Computed values

PBE0 run on In4Al2P3As3 in P3m1, #156, 4 GPa finished: calculated lowest direct bandgap = 2.380 eV
HISS run on GeSiO4 in Cmmm finished: calculated lowest direct bandgap = 6.604 eV
LDA run on Sb2S2Se in R-3m, #166, 2 GPa finished: calculated lowest direct bandgap = 0.280 eV; vs experiment: Sb2S2Se (alloy, Pnma): band gap 1.42 eV (film, optical transmission)
HSE06 run on α-germanium monotelluride, -2.4% biaxial (10-10) strain at constant perpendicular cell length finished: calculated lowest direct bandgap = 0.851 eV
MN15 run on Sr2Li2MgO2Se2 in I4/mmm, #139 finished: calculated lowest direct bandgap = 5.255 eV
PBE0 run on In4Al2PSb5 in P3m1, #156 (remark: doubtful: the run may have ended in a false, metastable or unconverged electronic or spin state) finished: calculated lowest direct bandgap = 0.318 eV
DSH run on zinc-blende beryllium sulphide, +1% biaxial strain parallel to (110) finished: calculated lowest direct bandgap = 7.214 eV
HSE12s run on Cs4Mg2Cd2As3P in Fmm2, #42 finished: calculated lowest direct bandgap = 1.401 eV
B1WC run on zinc orthogermanate in I-42m, #121 finished: calculated lowest direct bandgap = 3.739 eV; vs experiment: Zn2GeO4 (R-3): band gap 4.68 eV
HSE06 run on RbKCaH4 in I4mm, #107, +3.6% shear deformation between [001] and [100] finished: calculated lowest direct bandgap = 4.514 eV, strain energy Es = 1.008 meV/atom, shear stress σs = 0.436 GPa
r2SCAN run on ordered MgS0.2Se0.8 in Immm, #71, uniaxial strain ε = +3.6% along [010] finished: calculated lowest direct bandgap = 2.631 eV
MS0 run on ZnSnF6 in R-3 finished: calculated lowest direct bandgap = 4.365 eV